compound, space group, system, functional, remark, result, experimental value
rock salt CV, -, shear strain of +2.25% between the [110] and [001] directions, DFT (LDA), -, calculated band gap 0.00 eV, "unstrained CV (NaCl type, Fm-3m): band gap 0 eV (a metal, no gap)"
CsAuF6 (cesium gold fluoride), "R-3, rhombohedral", (10-10) plane strained biaxially by -3%, r2SCAN+D3(BJ)-ATM, -, volume 16.7 A^3/atom, -
TlGa2AlAs4 (thallium gallium aluminum arsenide), "I-42m, tetragonal", -, r2SCAN+SOC, -, hole effective mass mh* harmonically averaged over directions 0.088 mₑ, -
IrSbSe, "Pmn21, orthorhombic", -, rev-vdW-DF2, doubtful: it includes the strain energy of another functional's geometry, enthalpy of formation -0.41 eV per atom, -
Cd3MgS2Te2, "Pm, monoclinic", -, HISS+SOC, -, average electron effective mass 0.17 mₑ, -
S3Se7SnW4, "P3m1, trigonal", -, HSE12s, -, calculated band gap 0.00 eV, -
Y-Hg-Ga-Al compound YHgGa2Al, "F222, orthorhombic", -, DFT (r2SCAN), -, lattice parameter along the a axis 5.953 Å; b-axis lattice constant 5.962 Å; unit-cell parameter c 11.24 Å; mass density 7.592 g/cm^3; nearest-neighbor distance averaged over all atoms 2.656 Å; mean bond length at the Hg site for 8-fold coordination 2.818 Å, -
RaSrPd2O6 (radium strontium palladium oxide), "P3m1, trigonal", -, r2SCAN+D3(BJ), without LO-TO splitting, highest-frequency Γ mode without LO–TO splitting 621 cm-1, -
chalcopyrite AgAlS2, "I-42d, tetragonal", -, mBEEF, -, volume 21.4 A^3/atom, volume 20.80 Å³/atom (diffraction)
K3Na2AgTe3 (potassium sodium silver telluride), "Amm2, orthorhombic", -, BEEF-vdW, -, calculated band gap 1.15 eV, -
Ca2HfVN4, P2/m, -, DFT (r2SCAN), "doubtful: a missing or small moment may come from starting with too little spin, or none", enthalpy of formation -1.43 eV per atom, -
Mn-Co-Ir-Sn compound MnCoIrSn, "Pmmm, orthorhombic", -, DFT (PBEsol), -, lattice parameter along the a axis 3.509 Å; b-axis lattice constant 3.976 Å; unit-cell parameter c 4.071 Å; mass density 12.42 g/cm^3; nearest-neighbor distance averaged over all atoms 2.651 Å, -
Zr-Pd-Zn compound ZrPd2Zn, "P63/mmc, hexagonal", -, hybrid DFT (HSE06), -, enthalpy of formation -0.78 eV per atom, -
Ca4MgTe5 (calcium magnesium telluride), "Immm, orthorhombic", -, hybrid DFT (HSE06), -, mass density 4.379 g/cm^3; nearest-neighbor distance averaged over all atoms 3.108 Å; lattice parameter along the a axis 4.436 Å; b-axis lattice constant 6.323 Å; unit-cell parameter c 22.24 Å; mean bond length at the Te site for 6-fold coordination 3.149 Å, -
Cd2SeTe3Zn2, "R3m, rhombohedral", -, DFT (PBEsol), -, volume 29.5 A^3/atom, -
chalcopyrite As2SiZn, -, under an applied pressure of 2 GPa, DFT (r2SCAN), -, volume 20.9 A^3/atom, -
PdPt5, C2/m, -, BLYP, -, D(E) averaged from about 0.2 eV below to about 0.2 eV above EF 2.073 states/eV per atom, -
HfW2NbSi4 (hafnium tungsten niobium silicide), "Pm, monoclinic", -, hybrid DFT (HSE06), -, D(E) averaged from about 0.2 eV below to about 0.2 eV above EF 0.331 states/eV per atom, -
Au2MgMnN2Ni4, "I4/mmm, tetragonal", "-3% biaxial strain in (100), no Poisson relaxation", DFT (LDA), not the ground state, D(E) averaged from about 0.2 eV below to about 0.2 eV above EF 0.543 states/eV per atom; spin polarisation in the vicinity of the Fermi level -7.26 %; highest spin magnetic moment among all atomic sites 2.844 μB, -
TiNi3, Fmmm, -, EAM (force field), -, frequency of the highest optical mode at Γ in the computed cell 352.9 cm-1, -
ordered Hf0.75Ti0.25O2, "C2/m, monoclinic", (001) plane strained biaxially by -0.8%, DFT (r2SCAN), -, volume 11.9 A^3/atom, -
CuAu-ordered GaAs0.5P0.5, -, "(1,1) superlattice", hybrid DFT (HSE06), -, calculated band gap 1.92 eV, "GaAs0.5P0.5 (alloy, F-43m): band gap 2.0 eV (300 K)"
Cd5SeTe4, R3m, -2% biaxial strain in the (0001) plane, DFT (LDA), doubtful: the gap is so narrow that the bands may be crossed or inverted, calculated min. direct gap 0.120 eV, "unstrained Cd5SeTe4 (alloy, F-43m): band gap 1.43 eV (photoluminescence)"
Ca-Zr-Ti-Pt compound CaZrTiPt2, "I-4m2, tetragonal", -, DFT (PBEsol), -, lowest Γ-point phonon frequency excluding acoustic modes (imaginary reported as negative) 97.56 cm-1; 300 K lattice-scattering resistivity in the basal plane 24.79 uOhm cm; ρph(300 K) along c 21.49 uOhm cm; electron-phonon coupling constant λ 0.215; electron mean free path at 300 K 10.49 nm, -
Hf-V-Cu compound Hf2V3Cu, "R-3m, rhombohedral", in the unit cell of Hf2V3Pt, MS0, -, D(E) averaged from about 0.2 eV below to about 0.2 eV above EF 1.103 states/eV per atom, -
BaGe2SiZn, "I4mm, tetragonal", -, PET-OMat-S (machine-learned potential), without LO-TO splitting, highest-frequency Γ mode without LO–TO splitting 265 cm-1, -
NbIr2, I41/amd, -, HSE12s, -, calculated band gap 0.00 eV, -
Hf-Ru-Pd compound Hf2RuPd, "Fm-3m, cubic", -, PET-OMat-S (machine-learned potential), -, aggregate compressional wave velocity VP 4.090 km/s; S-wave velocity of the polycrystalline material 1.690 km/s; Debye temperature ΘD from the average sound velocity 218.5 K, -
Ba-Au-Pb compound Ba2Au3Pb, "Pmm2, orthorhombic", -, DFT (PBEsol), -, lowest Γ-point phonon frequency excluding acoustic modes (imaginary reported as negative) 35.14 cm-1, -
AgMnInTe3 (silver manganese indium telluride), "P1, triclinic", -, DFT (r2SCAN), -, magnetic moment 0.00 μB/atom, -
Ag-Pd-Ni compound Ag2Pd2Ni, "P2/m, monoclinic", -, DFT (PBEsol), -, volume 14.6 A^3/atom, -
La3Tl3Se2STe3, Cm, -, hybrid DFT (HSE06), -, volume 34.9 A^3/atom, -